Simulation summary

Within r2SCAN+rVV10//rev-vdW-DF2, the (10-12) surface of niobium disilicide [P6422] (outer planes as cut: Si/Si2/Si/NbSi at depths of 0.0/0.5/0.9/1.3 Å) (remark: not checked against measurements) is found to have a work function φ of 5.03 eV. Experiment gives NbSi2 (P6222) a work function of 4.2 eV.

Within LDA on rescaled PBEsol geometries, the (3 3 -2) face of tungsten disilicide (C11b structure, unreconstructed, vicinal to (110), lowest-energy edge termination in PBEsol at midway chemical potentials, whose least coordinated atom is Si with 5 neighbours, with 1 more Si atom per period than the crystal and its terraces would have) (remark: not checked against measurements) is found to have a work function φ of 4.56 eV.

Within RPBE//rev-vdW-DF2, the (211) surface of CuAl2 [I4/mcm] (outer planes as cut: Al/Al/Al/Cu at depths of 0.0/0.1/0.4/0.7 Å, axes: 6.0 × 6.0 × 4.9 Å) (remark: not checked against measurements) is found to have a work function φ of 4.19 eV.

Within rev-vdW-DF2, the (100) surface of platinum silicide [Pnma] (outer planes as cut: Si/Pt2/Si/Si at depths of 0.0/1.0/2.0/2.8 Å, axes: 5.7 × 3.6 × 6.0 Å) (remark: not checked against measurements) is found to have a work function φ of 5.16 eV. Experimentally, PtSi (Pnma) has a work function of 5.4 eV (300 K).

The (7 7 -2) face of tantalum [Im-3m] (unreconstructed, vicinal to (110)) was studied in r2SCAN+rVV10 on rescaled PBEsol geometries (remark: not checked against measurements), where its work function φ equals 4.48 eV.

The (221) surface of cobalt disilicide [Fm-3m] (outer planes as cut: Co/Si2/Co/Si2 at depths of 0.0/0.4/0.9/1.3 Å) was studied in RPBE//rev-vdW-DF2 (remark: not checked against measurements), where its work function φ equals 4.50 eV. Experimentally, CoSi2 (Fm-3m) has a work function of 4.77 eV (photoemission in ultrahigh vacuum).

The (111) surface of NiSi [Pnma] (outer planes as cut: Ni/Si/Si/Ni at depths of 0.0/0.1/0.2/0.3 Å, axes: 5.2 × 3.4 × 5.6 Å) was studied in rev-vdW-DF2 (remark: not checked against measurements), where its work function φ equals 4.90 eV. Experimentally, NiSi (Pnma) has a work function of 4.82 eV.

The (001) surface of dinickel silicide [Pnma] (outer planes as cut: Ni/Si/Ni/Ni at depths of 0.0/0.4/1.0/1.7 Å, axes: 5.0 × 3.7 × 7.0 Å) was studied in rev-vdW-DF2 (remark: not checked against measurements), where its work function φ equals 4.72 eV. Experimentally, Ni2Si (Pnma) has a work function of 4.94 eV.